{"formula": "LaRuC2", "sg": "Cmcm", "xc": "r2SCAN", "volume [Å³/atom]": 14.3}
{"formula": "orthorhombic PdHfSb", "sg": "Pnma, orthorhombic", "xc": "r2SCAN", "density [g/cm^3]": 11.64, "cohesive energy Ec [eV atom⁻¹]": 4.96, "DOS at the Fermi level [per eV per atom]": 0.33}
{"formula": "cubic trisilver tetroxide (Ag₃O₄)", "sg": "Pm3̄n, cubic", "xc": "PBE", "volume [Å³/atom]": 13.9, "experiment": "Ag3O4 (P21/c): volume 12.84 Å³/atom (diffraction)"}
{"formula": "orthorhombic K₄Te₂CO₃", "sg": "Pmmn, orthorhombic", "xc": "r2SCAN", "density [g/cm^3]": 3.03, "energy relative to competing phases [meV atom⁻¹]": 104, "cohesive energy Ec [eV atom⁻¹]": 3.86}
{"formula": "rhombohedral manganese metatitanate (MnTiO₃)", "sg": "R3c, rhombohedral", "xc": "r2SCAN", "volume [Å³/atom]": 10.7, "experiment": "MnTiO3 (R-3): volume 10.89 Å³/atom (diffraction)"}
{"formula": "Ca2BC2", "sg": "I4/mmm", "xc": "PBE", "formation enthalpy [eV atom⁻¹]": -0.03}
{"formula": "ErS2", "sg": "P4/nmm", "xc": "PBEsol", "remark": "4f moments left out", "magnetization M [μB per atom]": 0.00}
{"formula": "Na2ZnSiS4", "sg": "Pna21", "xc": "HSEsol", "formation enthalpy [eV atom⁻¹]": -1.08}
{"formula": "rhombohedral barium tetrathiophosphate (Ba₃P₂S₈)", "sg": "R3̄m, rhombohedral", "xc": "HSE06", "calculated smallest direct gap [eV]": 2.70}
{"formula": "rhombohedral Ti₂SbTe₂", "sg": "R3̄m, rhombohedral", "xc": "r²SCAN+rVV10", "magnetization M [μB per atom]": 0.00}
{"formula": "RbLi5O3", "sg": "Pm", "xc": "a learned potential, on a structure that the potential relaxed and DFT didn't", "volume of the MLFF-optimized structure without DFT optimization [Å³/atom]": 11.85, "energy of formation ΔEf from a machine-learned interatomic potential at the geometry optimized with that potential rather than DFT [eV atom⁻¹]": -1.789, "ΔE_MLIP vs. competing phases (MLIP-relaxed, not DFT-relaxed) [meV atom⁻¹]": 139}
{"formula": "orthorhombic TcVI₆", "sg": "Fdd2, orthorhombic", "xc": "r²SCAN+rVV10", "density [g/cm^3]": 5.23, "cohesive energy Ec [eV atom⁻¹]": 3.00}